First-principles data

| Compound | Space group | Case | Theory | Result | experimental value |
|---|---|---|---|---|---|
| Sc2SbSe | R3m | on the lattice of Sc2SbTe | PBEsol+SOC | density of electronic states g(E) within roughly 0.2 eV on either side of the Fermi level 0.759 states/eV per atom; average electron speed at the Fermi level 2.506 10⁵ m/s | - |
| YCo4Ga | F-43m, #216 | uniaxially strained by -2% along [001] | SCAN | density of electronic states g(E) within roughly 0.2 eV on either side of the Fermi level 0.917 states/eV per atom; spin polarization near EF -43.03 %; largest single-site spin moment (m_max) 1.715 μ_B | unstrained YCo4Ga (alloy, P6/mmm): ordered moment 0.9 μB (for Co, 293 K, neutron powder diffraction) |
| PdGaAl | F-43m, #216 | - | vdW-DF3-opt2 | density of electronic states g(E) within roughly 0.2 eV on either side of the Fermi level 0.378 states/eV per atom; average electron speed at the Fermi level 10.84 10⁵ m/s | - |
| ZnYPd2 | P4/mmm | - | PBEsol | density of electronic states g(E) within roughly 0.2 eV on either side of the Fermi level 0.411 states/eV per atom; average electron speed at the Fermi level 5.938 10⁵ m/s; arithmetic mean of the Voigt and Reuss shear moduli 31.29 GPa; Hill-averaged Young's modulus 86.35 GPa; elastic tensor component C11 136.2 GPa; elastic tensor component C12 102.2 GPa | - |
| Ir3Ga2B | Pmm2 | - | HISS+SOC | density of electronic states g(E) within roughly 0.2 eV on either side of the Fermi level 0.191 states/eV per atom | - |
| SrMgZnSi2 | I-4m2 | on the lattice of SrAgZnSi2 | r²SCAN | density of electronic states g(E) within roughly 0.2 eV on either side of the Fermi level 0.177 states/eV per atom; ħω_p (directional average) 2.689 eV; Drude plasma frequency for light polarized in the basal plane 2.719 eV; c-axis Drude plasma frequency 2.629 eV; direction-averaged ρλ 42.27 10⁻¹⁶ Ω m²; basal-plane ρλ 41.93 10⁻¹⁶ Ω m² | - |
| W2IrPt | I4/mmm, #139 | - | WC | density of electronic states g(E) within roughly 0.2 eV on either side of the Fermi level 0.600 states/eV per atom; average electron speed at the Fermi level 5.150 10⁵ m/s | - |
| NbWC | P4/nmm | - | WC | density of electronic states g(E) within roughly 0.2 eV on either side of the Fermi level 0.488 states/eV per atom | - |
| MoSn2 | I4/mcm, #140 | - | PBEsol | density of electronic states g(E) within roughly 0.2 eV on either side of the Fermi level 0.489 states/eV per atom; arithmetic mean of the Voigt and Reuss shear moduli 83.45 GPa; Hill-averaged Young's modulus 206.4 GPa; elastic tensor component C11 241.0 GPa; elastic tensor component C12 61.40 GPa; elastic tensor component C13 78.30 GPa | - |
| ScIrNiIn | F-43m, #216 | - | HSE06 | density of electronic states g(E) within roughly 0.2 eV on either side of the Fermi level 0.466 states/eV per atom; average electron speed at the Fermi level 6.143 10⁵ m/s; elastic tensor component C11 134.9 GPa; elastic tensor component C12 169.1 GPa; elastic tensor component C44 86.45 GPa | - |
| TaVN2 | Pmm2, #25 | - | optPBE-vdW | density of electronic states g(E) within roughly 0.2 eV on either side of the Fermi level 0.094 states/eV per atom | - |
| Zr3Hf2AlC2 | P3m1, #156 | - | HSE06 | density of electronic states g(E) within roughly 0.2 eV on either side of the Fermi level 0.301 states/eV per atom | - |